Simulation summary

With r2SCAN, we obtain for orthorhombic Pd3CuAl (Cmcm) a density of 9.84 g/cm³, an energy above competing phases of 3 meV/atom, a cohesive energy of 4.52 eV/atom and a states at Fermi level of 0.27 per eV per atom.
With r²SCANh, we obtain for tetragonal Ba8SrZn7As8F8 (I-4m2) a net moment of 0.0 μB per atom.
With r2SCAN, we obtain for the (021) face of orthorhombic calcium diselenite (Pbca) a surface energy of 0.5 J/m².
Calculations on rhombohedral Ca2Pt3O8 (R-3m) with r2SCAN yield a computed least direct gap of 1.60 eV.
Calculations on rhombohedral Sb4Te2Se (R-3m) with r2SCAN yield a net moment of 0.0 μB per atom.
Calculations on rhombohedral aluminum carbide with a search for surface states (r²SCAN) yield a computed reach of empty surface states into the gap of 0.08 eV, a computed reach of filled surface states into the gap of 0.01 eV and a computed part of the gap that surface states fill of 0.09 eV.
With r2SCAN, we obtain for tetragonal lutetium pyrosilicate (P43212) a shear modulus of 82 GPa and a Young's modulus of 212 GPa. Experiment gives Lu2Si2O7 (C2/m) a Young's modulus of 178 GPa.
With r²SCAN+rVV10, we obtain for alpha-boron trioxide (P3121) an energy of formation of -2.6 eV per atom. Experiment gives it a formation enthalpy of -1272.8 kJ/mol (α (hexagonal), single crystal).
Calculations on N_i in orthorhombic Ti3Nb2B6 (Cmmm) with PBEsol yield a binding energy of one added N atom of 0.93 eV, a volume that one added N atom takes up of 5.7 Å³ and a change of the cell's net moment with one N atom added of 0.00 μB.
Calculations on fergusonite lanthanum niobate (C2/c) (ion: Cu, by: interstitial, directions: 1) with r²SCAN (on a learned potential's structures, which DFT didn't relax again where its forces were small, with any size correction from that potential's own relaxations) yield a migration barrier for interstitial Cu along the easiest path of 0.373 eV.
With r2SCAN, we obtain for interstitial He in V3GaC (Cmcm) a binding energy of one added He atom of -3.60 eV, a volume that one added He atom takes up of 4.2 Å³ and a change of the cell's net moment with one He atom added of 0.00 μB.
With r2SCAN, we obtain for hexagonal Hf3AlB8 (P6/mmm) a computed band gap of 0.0 eV.